We ran r2SCAN+U on Mg₁₁V₆O₂₆ (space group P-1, triclinic) and found that its net magnetization is 0.0 μ_B/atom.
When Nb₃Mo₃Al₂ (space group Pmm2, orthorhombic) is calculated with r2SCAN, the modulus of rigidity is 88 GPa and the Young's modulus of elasticity is 230 GPa.
When Re₇B₃ (space group P6₃mc, hexagonal) is calculated with Meep, on r2SCAN, the wire-grid extinction ratio (ER) at λ = 365 nm is 41.2 dB and the TM transmittance of the wire-grid polarizer at 365 nm is 63 %.
When rutile ZnF₂ (space group P4₂/mnm, tetragonal) is calculated with r2SCAN0, the ε_s is 7.
When RbSb (space group P2₁2₁2₁, orthorhombic) (temperature: 600, carriers: holes, doping: 19) is calculated with r2SCAN's bands with HSE06's correction to the gap (with spin-orbit coupling), the theoretical E_gap with SO coupling is 1.06 eV. In experiments on RbSb (P212121), the band gap is 0.88 eV.
We ran Boltzmann equation in r2SCAN+rVV10 on Ba2GeAs2 (space group P21/c) and found that its proportion of κ_L due to wave-like phonon tunnelling at 300 K (Boltzmann equation, r2SCAN) is 7.46 %, its ratio of largest to smallest principal lattice thermal conductivity at 300 K from the phonon Boltzmann equation at the r²SCAN level is 1.13, its lattice thermal conductivity along the least conductive direction at 300 K (BTE, r2SCAN) is 1.65 W/(m K), its mean phonon Γ/ω at 300 K (r2SCAN BTE) is 1.31 %, its orientation-averaged phonon thermal conductivity at 300 K from r²SCAN Boltzmann transport calculations is 1.77 W/(m K) and its average κ_lat (r2SCAN+vdW, 300 K, grain size 20 nm) is 0.823 W/(m K).
We ran r2SCAN on Sr₃Zn₃Al (space group Cmcm, orthorhombic) and found that its compression modulus is 35 GPa.
We ran r2SCAN on SrMgPd (space group P2₁/c, monoclinic) and found that its mean atomic volume is 26 Å³ per atom.
We ran anisotropic Eliashberg theory in r2SCAN on La₃Pd₄Zn₄ (space group Immm, orthorhombic) and found that its T_c (anisotropic Eliashberg, r2SCAN, any SOC correction included) is 0.6 K.
We ran r2SCAN on MgB₄ (space group Pnma, orthorhombic) and found that its mean atomic volume is 9 Å³ per atom. In the lab, it shows a volume of 9.04 Å³/atom (diffraction).
When Nb₅Se₈ (space group C2/m, monoclinic) (gap: HSE06, wavelength: 193, period: 100, width: 30, height: 150) is calculated with Meep, on r2SCAN, the wire-grid extinction ratio (ER) at λ = 193 nm is 23.1 dB and the TM transmittance of the wire-grid polarizer at 193 nm is 30 %.
When a (010)-oriented TaSbO₄ surface (space group Pnna, orthorhombic) is calculated with r2SCAN, the ionisation energy is 5.6 eV.
When LaHfN₂ (space group R-3m, rhombohedral) is calculated with r2SCAN, the net magnetization is 0.0 μ_B/atom.
We ran r2SCAN on SrGa₂As₂O₇ (space group Pnma, orthorhombic) and found that its mean atomic volume is 16 Å³ per atom.
When GaAlSb2 (space group R3m) is calculated with perturbation theory (r2SCAN), the optical dielectric constant (AMSET input) is 12.5.
When a (10-17)-oriented Mg₃MnNi₈ surface (space group R3m, rhombohedral) is calculated with r2SCAN, the specific surface energy is 1.9 J m⁻².